With MACE-MPA-0 (machine-learned potential), we obtain for zirconium tin carbide MAX phase (P6<sub>3</sub>/mmc) a volume of 17.9 Å^3/atom.

With HSE06+D3, we obtain for C<sub>8</sub>H<sub>20</sub>Cu<sub>2</sub>I<sub>2</sub>N<sub>4</sub>S<sub>4</sub> (P-1) (under biaxial strain of -0.75% in the (010) plane) a calculated bandgap of 3.29 eV.

With BEEF-vdW, we obtain for Be<sub>2</sub>Hg<sub>5</sub>Te<sub>7</sub> (R-3m) (remark: doubtful: it includes the strain energy of another functional's geometry) a ΔH<sub>f</sub> of 0.17 eV/atom.

With DFT (PBEsol), we obtain for Na6ZnSn2 (C2/m) a ΔH<sub>f</sub> of -0.16 eV/atom.

With BLYP, we obtain for Al<sub>2</sub>Ru (I4/mmm) (+1.5% (100) biaxial strain, out-of-plane dimension fixed) a calculated bandgap of 0.00 eV. In the lab, unstrained Al2Ru (Fddd) shows a band gap of 0.3 eV (polycrystal, 95% dense, Arrhenius fit of resistivity above 500 K).

With DFT (r2SCAN), we obtain for Ni<sub>4</sub>In<sub>3</sub>Co (P4/mmm) a volume of 14.2 Å^3/atom.

With GAM, we obtain for Hg5ZnS4TeSe (Pm) a ΔH<sub>f</sub> of -0.06 eV/atom.

With SG4, we obtain for Sc3AuGa3Ge2 (P-62m) a N(E) within ~0.2 eV of E<sub>F</sub> of 0.527 states/eV per atom.

Calculations on In<sub>2</sub>CuCo<sub>2</sub> (I4/mmm) (uniaxially strained by +2.4% along [100], zero transverse strain) with DFT (r2SCAN) yield a calculated bandgap of 0.00 eV.

With SCAN, we obtain for Al3B2As5 (I-4m2) a volume of 18.9 Å^3/atom.

Calculations on Bi<sub>8</sub>PdZnRh<sub>2</sub> (Pmmm) with DFT (PBEsol) yield a N(E) within ~0.4 eV of E<sub>F</sub> of 0.404 states/eV per atom and a configurational energy (I4/mmm ordering taken as zero) of 3.704 meV per atom.

Calculations on MgTl2SiTeSe3 (Cm) with DFT (PBEsol) yield a volume of 26.8 Å^3/atom.

With HSE06+BSE, we obtain for CH<sub>3</sub>SiNO (Pnma) a binding energy of the lowest Q = 0 exciton of 2.703 eV, an excitation energy of the lowest-lying bright excitonic state of 5.669 eV and a BSE refractive index at 589 nm of 1.704.

Calculations on Fe<sub>7</sub>Mn (Fm-3m) with r2SCAN+rVV10 yield a net magnetization of 2.92 μ_B/atom.

With r2SCAN+D3(BJ), we obtain for carbon ditelluride (Pa-3) (remark: doubtful: two programs disagree under rev-vdW-DF2) a calculated smallest direct gap of 1.543 eV.

With DFT (PBEsol), we obtain for FeCaBaN<sub>2</sub> (C2/m) a calculated bandgap of 0.00 eV.

Calculations on V<sub>4</sub>Ta<sub>3</sub> (I4/mmm) with r2SCAN+SOC yield a N(E) within ~0.2 eV of E<sub>F</sub> of 1.553 states/eV per atom.

Calculations on Al<sub>5</sub>PtCo<sub>4</sub> (P4/mmm) (under biaxial strain of -0.8% in the (001) plane) with SG4 yield a N(E) within ~0.2 eV of E<sub>F</sub> of 0.325 states/eV per atom, a strain energy of 1.334 meV per atom and an average in-plane stress (σ<sub>xx</sub> + σ<sub>yy</sub>)/2 (tensile > 0) of -2.258 GPa.

With LAK, we obtain for wolframite InTaO4 (P2/c) (-2% uniaxial strain along [100]) (remark: doubtful) a direction-averaged hole mass m<sub>h</sub> (harmonic mean) of 2.194 m_e.

Calculations on Fe<sub>2</sub>Pr<sub>2</sub>O<sub>3</sub>Se<sub>2</sub> (I4/mmm) with SOGGA yield a net magnetization of 1.18 μ_B/atom.

Calculations on Al<sub>3</sub>In<sub>4</sub>P<sub>6</sub>Sb (R3m) with vdW-DF2 yield a bulk modulus of 51 GPa.

With DFT (r2SCAN), we obtain for ordered Rb<sub>1.5</sub>K<sub>0.5</sub>CuSb (Pm) ([100] axis strained uniaxially by -1.2%) a lattice parameter along the a axis of 6.463 Å, a unit-cell parameter b of 6.527 Å, a c-axis length of 7.060 Å, a density of 3.917 g/cm³, a mean distance to the closest neighbouring atom of 3.054 Å and a minimum distance from K to its nearest neighbors of 3.602 Å.

Calculations on LaCuGe (P-6m2) with DFT (PBEsol) yield a volume of 21.3 Å^3/atom.

With DFT (PBEsol), we obtain for hexalithium uranate (R-3m) (under biaxial strain of +2% in the (0001) plane) a strain energy of 5.041 meV per atom and an average in-plane stress (σ<sub>xx</sub> + σ<sub>yy</sub>)/2 (tensile > 0) of 3.462 GPa.